Simulation summary

We ran DFT-LDA on W₅Fe [P4/mmm] and found that its net magnetic moment is 0.33 μB per atom.
We ran GGA-PBEsol on infinite-layer LaNiO₂ (-1.6% biaxial strain parallel to (001)) (remark: doubtful) and found that its net magnetic moment is 0.03 μB per atom.
We ran rev-vdW-DF2 on V₄Se₅S₃ [Cm] and found that its calculated band gap is 0.00 eV.
We ran HISS+SOC on In₃BN₂P₂ [P4̄m2] (-0.75% biaxial strain parallel to (001)) and found that its volume is 16.2 Å³ per atom.
When HfTaC₂ [Pmmn] is calculated with GGA-PBEsol, the formation energy is -0.87 eV per atom.
When ZrTiTe₄ [P2/m] (uniaxial ε_[001] = -3%, ε⊥ = 0) is calculated with HSE03+SOC (remark: doubtful), the density of states within about 0.2 eV of the Fermi level is 0.245 states/eV per atom.
We ran PET-OMAD-S (machine-learned potential) on MgZnS₂ [I4̄2d] and found that its mean lattice thermal conductivity at 300 K is 12.91 W/(m K), its lattice thermal conductivity across the c axis at 300 K is 12.97 W/(m K), its lattice thermal conductivity along the c axis at 300 K is 12.80 W/(m K) and its mean lattice thermal conductivity at 300 K with a single isotope of each element is 13.27 W/(m K).
We ran GGA-PBEsol on B2 VRu [Pm-3m] (+2% biaxial strain in the (110) plane) and found that its volume is 13.4 Å³ per atom. In experiments on unstrained VRu (Pm-3m), the volume is 13.37 Å³/atom (diffraction).
When Ga₃B₄P₇ [I4̄m2] (-3% (100) biaxial strain, out-of-plane dimension fixed) is calculated with MACE-MPA-0 (machine-learned potential) (remark: without LO-TO splitting), the highest zone-center phonon frequency is 553 cm⁻¹.
We ran r2SCAN meta-GGA on CrNi₂ [Cmcm] (fixed WNi₂ cell) (remark: without LO-TO splitting) and found that its highest zone-center phonon frequency is 224 cm⁻¹.
When EuMn2Bi2 [P-3m1] is calculated with SOGGA (remark: not the ground state), the volume is 26.5 Å³ per atom.
When TaPtGa [F4̄3m] is calculated with PET-OMAD-S (machine-learned potential), the longitudinal speed of sound in a polycrystal is 4.451 km/s, the transverse speed of sound in a polycrystal is 2.205 km/s and the elastic Debye temperature is 281.3 K.